AgMnSi$_{3}$O$_{8}$ (Pc) by PBE+U -> computed band gap on the k-point mesh, which may exceed the true gap (0 if below 0.1 eV) 0.69 eV
tetragonal barium titanium oxide (P4mm), +1.5% biaxial strain parallel to (001), zero out-of-plane strain by rigid-ion Morse (force field) (remark: doubtful) -> strain-induced change in total energy 6.113 meV per atom, half-trace of the in-plane stress tensor (compression negative) 4.890 GPa
NiAl5 (C2/m), -1.5% uniaxial strain along [100] by DFT (PBE) -> average DOS within approximately ±0.2 eV of the Fermi level 0.367 states/eV per atom, strain-induced change in total energy 0.975 meV per atom, uniaxial tensile stress (negative in compression) -1.385 GPa
CuAlO2 (R3m) by SevenNet-0 (machine-learned potential) (remark: without LO-TO splitting) -> top zone-centre optical mode 813 1/cm [experiment: CuAlO2 (delafossite, R-3m): highest zone-centre phonon = 767 cm⁻¹ (powder, Raman spectroscopy)]
TaRuAgCo (Pmmm) by DFT (PBEsol) -> E$_{f}$ 0.1 eV/atom
yttrium lutetium aluminum oxide YLuAl₂O₆ (#14) by SevenNet-l3i5 (machine-learned potential) -> V/N 12 Å³/atom
Zr$_{2}$VWSe$_{8}$, sheet, biaxial in-plane strain ε = +1.2% by DFT (PBEsol) (remark: not the ground state) -> average nearest-neighbor distance 2.560 Å, thickness between the outermost atoms 3.285 Å, minimum distance from V to its nearest neighbors 2.532 Å, maximum distance from V to its first-shell neighbors 2.535 Å
Zn5SSe3Te (Imm2) by mBJ -> m$_{e}$* 0.21 m₀
fluorite zirconium oxide by DFT (PBE) -> V/N 11 Å³/atom [experiment: volume = 10.99 Å³/atom (diffraction)]
CaMnS3 (P63mc), on the lattice of SrMnS3 by DFT (PBE) -> maximum site-projected spin moment 2.755 μ_B
Cu4NH (P-43m), on the lattice of Cu4NF by DFT (PBEsol) -> average nearest-neighbor distance 1.842 Å, average distance from the H site to its 4 nearest neighbors 1.828 Å
RuMn3O8 (Pm), +1.6% uniaxial strain along [100] by DFT (PBE) (remark: not the ground state; doubtful) -> average DOS within approximately ±0.4 eV of the Fermi level 0.230 states/eV per atom, spin polarization P close to the Fermi level 33.86 %, maximum site-projected spin moment 2.785 μ_B, strain-induced change in total energy 0.357 meV per atom, uniaxial tensile stress (negative in compression) 0.982 GPa